crystal, functional, volume [Å³/atom], expt.
orthorhombic CoP, revTPSS, 11.0, volume 11.66 Å³/atom (diffraction)